SnSSe, F_S center in a sheet, 25% F substitution | PBE+D3(BJ) (remark: doubtful) | E_vac − E_F: 5.04 eV
LaYNb2O8 in C2 | DFT (PBEsol) | average distance from Nb to its 4 nearest neighbors: 1.880 Å
δ-WN, C_i^0 center, tungsten-rich, 36 atoms/cell | DFT (PBEsol) (remark: doubtful: it includes the strain energy of another functional's geometry) | formation energy E_f: 2.71 eV
SnGeSi2O8 in P1, triclinic | DFT (PBE) | effective mass of electrons: 0.68 m_0
CoPdNi in P3m1, trigonal | DFT (PBEsol) | magnetic moment: 0.90 μB/atom
Zr6FeTe2 in P31m, trigonal, Br_Te center, site fraction 1/6 | r2SCAN meta-GGA | lattice parameter along the a axis: 7.790 Å | c lattice constant: 3.589 Å | average distance from the dopant site to its 9 nearest neighbors: 2.983 Å | ΔV_atom/V_atom: -0.907 %
In4Se3 in Pnnm, (100) surface, 12.1 Å film | DFT-LDA | mean nearest-neighbour (NN) spacing: 2.729 Å | vertical distance between the film's topmost and bottommost nuclei: 12.60 Å | minimum nearest-neighbour distance: 2.600 Å
BiSbSe2Te in R3m, rhombohedral, sheet, 1-layer | PBE0@PBE | calculated band gap: 1.99 eV [observed: bulk BiSbSe2Te (alloy, R-3m): band gap 0.16 eV (300 K, onset of infrared transmittance)]